Computed values

PBEsol predicts that W2GeSi3 in Amm2 (-0.75% biaxial strain in the (001) plane) has a volume of 13.6 Å³/atom.

PBE gives tetragonal RuMo$_4$ in No. 139 (under 1.5 GPa pressure) a volume of 15.6 Å³/atom.

revPBE+D3(BJ) predicts that Al2AsSb in R3m has a volume of 25.2 Å³/atom.

LDA gives orthorhombic CoNiGeSi in No. 25 a volume of 11.6 Å³/atom.

r²SCAN gives Hf6CN3 in Pm (+0.75% biaxial strain in the (100) plane) a volume of 14.1 Å³/atom.

MEAM (force field) predicts that tetragonal MnFe$_2$Ni$_3$ in No. 123 (under biaxial strain of +1% in the (001) plane) has a volume of 11.7 Å³/atom.

r²SCAN gives rhombohedral KCd$_4$P$_3$ in No. 166 a volume of 24.5 Å³/atom. Experiment gives KCd4P3 (R-3m) a volume of 24.20 Å³/atom (200 K, diffraction).

PBEsol gives tetragonal Ba$_2$NbTiO$_6$ in No. 123 a volume of 13.1 Å³/atom.